DFT results

Within evGW@r²SCAN, Ta2O5 (C2/m) is found to have a computed band gap of 6.00 eV. Experiment gives Ta2O5 (phase not stated) a band gap of 3.9 eV.
Within r²SCAN+D3(BJ), GeAsSe (Pnna) (+0.75% biaxial strain in the (001) plane) is found to have a volume of 25.8 Å³ per atom. In the lab, unstrained GeAsSe (Pnna) shows a volume of 24.94 Å³/atom (diffraction).
Within MACE-MPA-0 (machine-learned potential), trigonal MoTa5 (No. 164) is found to have an elastic constant C44 of 57.90 GPa, a Poisson's ratio (Hill average) of 0.404, a longitudinal speed of sound in a polycrystal of 4.228 km/s, a transverse speed of sound in a polycrystal of 1.694 km/s and an elastic Debye temperature of 219.0 K.
tetragonal Nb5Se4 (No. 87) was studied in PBEsol+DMFT, where its largest lasting moment of a d shell in the paramagnet equals 0.094 μB, its largest instantaneous moment of a d shell equals 1.705 μB and its mass enhancement of the quasiparticles equals 1.117.